{"compound": "(110)-oriented BN surface", "space_group": "F-43m, No. 216", "system": "thickness t = 9.0 Å", "experiment": "BN (hexagonal (layered), P63/mmc): smallest direct gap 6.42 eV (film, 300 K, photocurrent excitation spectroscopy)", "method": "HSE06@PBE", "calculated lowest direct bandgap [eV]": 4.265}